{"compound": "monoclinic Ti11O14(10-1) slab", "space_group": "#12", "method": "RPBE", "RPBE-calculated hydrogen adsorption energy ΔE_H* [eV]": -0.115}
{"compound": "Zr5Sb3", "space_group": "P63/mcm", "method": "r2SCAN+rVV10", "remark": "the magnetic order is undecided", "net spin moment [μ_B/atom]": 0.2}
{"compound": "Pb3TiO5", "space_group": "P21", "system": "Sn on Ti's site", "method": "r2SCAN, against HSE06's band edges", "donor transition level below the conduction band minimum [eV]": 3.29, "acceptor transition level relative to the valence band maximum [eV]": 2.70, "min(E_T − E_V, E_C − E_T) for the deepest defect level [eV]": 0.86, "defect emission peak energy [eV]": 1.53, "classical capture barrier height in the configuration coordinate diagram [eV]": 0.63}
{"compound": "cadmium metagermanate ilmenite", "method": "optB86b-vdW", "net spin moment [μ_B/atom]": 0.0}
{"compound": "tetragonal Cu2BeGeSe4", "space_group": "#82", "method": "r²SCAN", "E_f [eV atom⁻¹]": -0.5}
{"compound": "InGa3O6", "space_group": "Cm", "system": "neutral O vacancy, O-rich", "method": "HSE", "E_f [eV]": 4.0}
{"compound": "tetragonal YGa6(101) slab", "space_group": "#125", "method": "r²SCAN", "specific surface energy [J/m²]": 0.9}
{"compound": "HoGaGe", "space_group": "P63/mmc", "method": "r²SCAN", "remark": "4f moments left out", "net spin moment [μ_B/atom]": 0.0}
{"compound": "W5Mo4", "space_group": "I4/mmm", "system": "(301) surface", "method": "r²SCAN", "specific surface energy [J/m²]": 3.3}
{"compound": "rhombohedral Ba2ZnMoO6", "space_group": "#166", "method": "r2SCAN+U", "density [g/cm^3]": 6.38, "energy relative to competing phases [meV per atom]": 31}
{"compound": "CaCu3Mn2Ru2O12", "space_group": "C2/m", "system": "(110) surface", "method": "r²SCAN", "specific surface energy [J/m²]": 1.4}
{"compound": "cubic Cu15Sn4(110) slab", "space_group": "#220", "method": "r²SCAN", "remark": "perhaps lowered by a distortion", "specific surface energy [J/m²]": 1.2}
{"compound": "monoclinic Mg15MoSi16O48", "space_group": "#8", "method": "r²SCAN", "average volume per atom [A^3/atom]": 8}
{"compound": "monoclinic VIn31Sn16Se16", "space_group": "#3", "method": "r2SCAN+rVV10", "E_f [eV atom⁻¹]": -0.3}
{"compound": "gahnite (zinc aluminate)", "method": "r2SCAN, without spin-orbit coupling, over all directions", "electron band mass [m₀]": 0.38}
{"compound": "rhombohedral Pb3SnTe4", "space_group": "#166", "method": "HSE", "theoretical VBM–CBM gap [eV]": 0.9}
{"compound": "monoclinic monocalcium aluminate", "space_group": "#4", "method": "r2SCAN, harmonic", "min ω_opt(Γ) (r2SCAN, < 0 if imaginary) [cm⁻¹]": 90, "ω_max(Γ) (r2SCAN, no LO-TO splitting) [cm⁻¹]": 895, "lowest cell-doubling phonon frequency (r2SCAN, negative if imaginary) [cm⁻¹]": 53, "largest imaginary phonon frequency (r2SCAN, given as negative, 0 if none) [cm⁻¹]": 0, "maximum phonon wavenumber at the r2SCAN level [cm⁻¹]": 941, "first moment of the normalized r2SCAN phonon density of states [cm⁻¹]": 441}
{"compound": "rock-salt vanadium monohydride(211) slab", "space_group": "#225", "method": "r²SCAN", "vacuum work function [eV]": 3.9}
{"compound": "La3BiO6", "space_group": "R-3", "system": "interstitial Au", "method": "the study of a defect (r2SCAN, against HSE06's band edges)", "defect formation energy at mid-gap under the most favorable growth conditions [eV]": 2.56, "formation energy of interstitial Au at mid-gap, referenced to elemental Au [eV]": 2.56}
{"compound": "hexagonal molybdenum dinitride", "space_group": "#187", "system": "O_N", "method": "the study of a defect (r2SCAN, against HSE06's band edges)", "defect formation energy at mid-gap under the most favorable growth conditions [eV]": 2.28}
{"compound": "monoclinic sodium dihydrogen phosphide(010) slab", "space_group": "#15", "method": "r2SCAN+rVV10", "specific surface energy [J/m²]": 0.2}
{"compound": "Cu3Te2", "space_group": "P21/m", "system": "(20-1) surface", "method": "r²SCAN", "vacuum work function [eV]": 4.7}
{"compound": "cadmium tin phosphide chalcopyrite", "method": "HSE", "theoretical smallest direct gap [eV]": 1.17, "density [g/cm^3]": 4.77, "energy relative to competing phases [meV per atom]": -17, "lab value": "band gap 1.17 eV, density 4.85 g/cm³ (chalcopyrite, 298 K, X-ray)"}
{"compound": "cubic Gd3AlN(111) slab", "space_group": "#221", "method": "r²SCAN", "vacuum work function [eV]": 3.8}